{"compound": "NiFe", "space_group": "Pm-3m", "method": "DFT (PBE)", "net magnetization [μ_B/atom]": 1.74, "observed": "Fe0.5Ni0.5 (alloy, Fm-3m): saturation moment per atom = 1.69 μB (experimental value quoted from Swartzendruber et al.)"}
{"compound": "TiOHCl", "space_group": "Pmm2", "system": "+1.6% biaxial strain in the (001) plane, other dimensions held", "method": "DFT-LDA", "net magnetization [μ_B/atom]": 0.05}
{"compound": "HfCoRbF7", "space_group": "Cmcm", "method": "PBE+U", "net magnetization [μ_B/atom]": 0.30}
{"compound": "Co3Mo", "space_group": "P-6m2", "system": "on the lattice of MoRu3", "method": "DFT (PBE)", "net magnetization [μ_B/atom]": 1.20}
{"compound": "Zn3Mn", "space_group": "Pm-3m", "method": "DFT-LDA", "remark": "not the ground state", "net magnetization [μ_B/atom]": 0.53}
{"compound": "CuFeSe2", "space_group": "P-42m", "method": "r2SCAN meta-GGA", "remark": "not the ground state", "net magnetization [μ_B/atom]": 0.97}
{"compound": "V2Ag4GaSi", "space_group": "R-3m", "system": "on the lattice of Mn2Ag4GaSi", "method": "DFT (PBE)", "net magnetization [μ_B/atom]": 0.60}
{"compound": "SnZnCu2O4", "space_group": "P-3m1", "method": "DFT (PBEsol)", "net magnetization [μ_B/atom]": 0.00}
{"compound": "TiRuO4", "space_group": "P21/c", "system": "at 10 GPa", "method": "DFT (PBEsol)", "net magnetization [μ_B/atom]": 0.07}
{"compound": "LuYCe2O6", "space_group": "P3m1", "method": "DFT (PBE)", "net magnetization [μ_B/atom]": 0.20}
{"compound": "Mn3LaBa2O7", "space_group": "Pmmm", "method": "PBE+U", "net magnetization [μ_B/atom]": 1.07}
{"compound": "manganese mononitride", "space_group": "P63mc", "method": "AM05", "net magnetization [μ_B/atom]": 0.61}
{"compound": "GdCuAl2", "space_group": "R-3m", "method": "PBE+U", "net magnetization [μ_B/atom]": 1.90}
{"compound": "CuNdLaO4", "space_group": "I4mm", "system": "-2.4% uniaxial strain along [110]", "method": "DFT (PBE)", "net magnetization [μ_B/atom]": 0.40}
{"compound": "NbRuO4", "space_group": "Cmmm", "system": "on the lattice of VNbO4", "method": "WC", "net magnetization [μ_B/atom]": 0.14}
{"compound": "Co4GdB4", "space_group": "P42/nmc", "system": "-1.2% uniaxial strain along [110]", "method": "DFT (PBE)", "net magnetization [μ_B/atom]": 0.80}
{"compound": "Cr3Li2O7", "space_group": "P21/m", "method": "PBE+U", "net magnetization [μ_B/atom]": 0.50}
{"compound": "Ru3Mn3AsP2", "space_group": "P-6", "system": "on the lattice of Mn3Ni3AsP2", "method": "WC", "net magnetization [μ_B/atom]": 0.89}
{"compound": "FeMnIn2O6", "space_group": "P-6m2", "system": "+1.5% biaxial strain in the (0001) plane", "method": "DFT (PBEsol)", "net magnetization [μ_B/atom]": 0.86}
{"compound": "L21 AlFeCo2", "method": "WC", "net magnetization [μ_B/atom]": 1.24, "observed": "saturation moment per atom = 1.38 μB (at 4.2 or 5 K)"}
{"compound": "B2 FeCo", "space_group": "Pm-3m", "system": "-3.6% biaxial strain in the (001) plane", "method": "r2SCAN meta-GGA", "net magnetization [μ_B/atom]": 2.34, "observed": "unstrained FeCo (Pm-3m): saturation moment per atom = 2.4 μB (nearly complete atomic order)"}
{"compound": "V2TiTaO8", "space_group": "Cm", "method": "PBEsol0", "net magnetization [μ_B/atom]": 0.25}
{"compound": "CoPd", "space_group": "P3m1", "method": "DFT-LDA", "net magnetization [μ_B/atom]": 1.05, "observed": "CoPd (alloy, Fm-3m): saturation moment per atom = 1.165 μB (magnetic induction)"}
{"compound": "Ag2CoSn", "space_group": "Fm-3m", "method": "DFT-LDA", "net magnetization [μ_B/atom]": 0.39}
{"compound": "TiZrN2", "space_group": "P-6m2", "system": "on the lattice of HfZrN2", "method": "DFT (PBEsol)", "net magnetization [μ_B/atom]": 0.15}
{"compound": "MnLiCs2C6N6", "space_group": "Fm-3m", "system": "-3% uniaxial strain along [110], other dimensions held", "method": "DFT (PBE)", "net magnetization [μ_B/atom]": 0.12}
{"compound": "Cr3PbO4F6", "space_group": "Fm-3m", "method": "PBE+U", "net magnetization [μ_B/atom]": 0.43}
{"compound": "VPbGe2", "space_group": "P4/mmm", "method": "optB86b-vdW", "net magnetization [μ_B/atom]": 0.39}
{"compound": "ZnMnTe2", "space_group": "Pmmm", "system": "+2.25% biaxial strain in the (010) plane", "method": "DFT (PBEsol)", "net magnetization [μ_B/atom]": 0.00}
{"compound": "MnCoSb", "space_group": "I-4m2", "method": "WC", "remark": "not the ground state", "net magnetization [μ_B/atom]": 0.00, "observed": "MnCoSb (Fm-3m superstructure of C1b): saturation moment per atom = 1.27 μB (stoichiometric bulk sample)"}
{"compound": "Hf3NbFe8", "space_group": "P3m1", "system": "spins ferromagnetic", "method": "DFT (PBE)", "net magnetization [μ_B/atom]": 1.04}
{"compound": "Sr2MgOsO6", "space_group": "Fm-3m", "system": "+6.75% shear strain between [110] and [001]", "method": "DFT (PBEsol)", "net magnetization [μ_B/atom]": 0.17}